Task: estimate the MACE-MPA-0 (machine-learned potential) result for tantalum niobium sulfide (TaNbS5) in #25.
Answer: volume 22.8 Å³/atom

Task: estimate the r²SCAN result for ordered Ga0.8Al0.2As in #44 (+0.75% uniaxial strain along [010]).
Answer: volume 22.9 Å³/atom

Task: estimate the r²SCAN result for yttrium scandium antimonide (YSc3Sb4) in #166.
Answer: volume 26.6 Å³/atom

Task: estimate the MACE-MPA-0 (machine-learned potential) result for Sc2Ge2O7 in Fd-3m.
Answer: volume 10.5 Å³/atom

Task: estimate the PET-OMat-S (machine-learned potential) result for Si7C3Ge4 in #160 (-1% biaxial strain in the (0001) plane).
Answer: volume 16.1 Å³/atom

Task: estimate the GGA-PBEsol result for barium tin sulfide (Ba3SnS5) in #140 (+2% biaxial strain in the (001) plane).
Answer: volume 28.5 Å³/atom

When PdCu (Pm-3m) is measured, the volume is 13.34 Å³/atom (diffraction).
Task: estimate the WC result for B2 PdCu.
Answer: volume 13.1 Å³/atom

Task: estimate the GGA-PBEsol result for magnesium zirconium titanium oxide (MgZrTiO5) in #38.
Answer: volume 12.4 Å³/atom

Q: What does PBE+D3(BJ) give for SnMo3S8 in Imm2?
A: The volume is 18.5 Å³/atom.

Q: What does DFT-LDA give for ordered Ta0.5Nb0.5Co3 in #123 (-1.2% biaxial strain in the (100) plane)?
A: The volume is 11.1 Å³/atom.

In experiments on Mo (Im-3m), the volume is 15.58 Å³/atom (diffraction).
Task: estimate the PBE+rVV10L result for molybdenum in #229.
Answer: volume 15.7 Å³/atom

Q: What does GGA-PBE give for hafnium iron antimonide (Hf10FeSb5) in #97?
A: The volume is 21.0 Å³/atom.

Q: What does DFT-LDA give for GeBiSb3S7 in #156 (at 0.5 GPa)?
A: The volume is 22.2 Å³/atom.

Q: What does DFT-LDA give for Cd5ZnO6 in P-3m1?
A: The volume is 11.9 Å³/atom.

Task: estimate the rigid-ion Morse (force field) result for ordered Ba0.5Sr0.5TiO3 in #99 (-1.2% uniaxial strain along [100]).
Answer: volume 12.4 Å³/atom

Task: estimate the GGA-PBEsol result for HfRe2 in P63/mmc.
Answer: volume 16.9 Å³/atom

Task: estimate the GGA-PBEsol result for Co4Hf4Si7 in I4/mmm (+2% uniaxial strain along [001]).
Answer: volume 13.7 Å³/atom

Q: What does GGA-PBE give for intermetallic NbW2 in #139 (-1.6% biaxial strain in the (001) plane)?
A: The volume is 16.4 Å³/atom.

Q: What does GGA-PBE give for GeTiO4 in #65?
A: The volume is 10.3 Å³/atom.

Q: What does MACE-MPA-0 (machine-learned potential) give for TaVCSi in #160 (+1.5% biaxial strain in the (0001) plane)?
A: The volume is 13.2 Å³/atom.

Q: What does PBE+U give for copper manganese vanadium oxide (Cu3Mn2VO6) in #8?
A: The volume is 12.1 Å³/atom.

Task: estimate the GGA-PBE result for ScNbInC in P63mc.
Answer: volume 17.0 Å³/atom

Q: What does PBE+U give for gadolinium iron phosphide (Gd2Fe7P4) in #31?
A: The volume is 13.6 Å³/atom.

Measurements on RuTe2 (Pa-3) at ambient pressure find a volume of 21.75 Å³/atom (diffraction).
Task: estimate the MACE-MPA-0 (machine-learned potential) result for RuTe2 in Pa-3 (at 6 GPa).
Answer: volume 21.5 Å³/atom

Task: estimate the PET-MAD-S 1.6+D3(BJ) (machine-learned potential) result for ordered Sn0.5Ge0.5S0.25Se1.75 in #8 (+2% uniaxial strain along [001]).
Answer: volume 24.3 Å³/atom

Task: estimate the rigid-ion Morse (force field) result for barium zirconium titanium oxide (Ba3ZrTi2O9) in #99 (+2.25% biaxial strain in the (001) plane).
Answer: volume 13.9 Å³/atom

Q: What does PET-OMat-S (machine-learned potential) give for ilmenite-type ZnMnO3?
A: The volume is 10.3 Å³/atom.

Q: What does rigid-ion Morse (force field) give for SnSi3O8 in Cmmm (+2% biaxial strain in the (001) plane)?
A: The volume is 9.4 Å³/atom.

When BP (F-43m) is measured, the volume is 11.68 Å³/atom (diffraction).
Q: What does AM05 give for zinc blende boron monophosphide in #216?
A: The volume is 11.6 Å³/atom.

Task: estimate the GGA-PBE result for Nb2C in P-3m1 (-1% biaxial strain in the (0001) plane).
Answer: volume 14.1 Å³/atom

Task: estimate the r²SCAN result for SnSi3CGe3 in Pm (+3% biaxial strain in the (001) plane).
Answer: volume 20.8 Å³/atom

When InS (Pnnm) is measured, the volume is 23.29 Å³/atom (diffraction).
Q: What does PBE+D3(BJ) give for InS in C2/m?
A: The volume is 23.0 Å³/atom.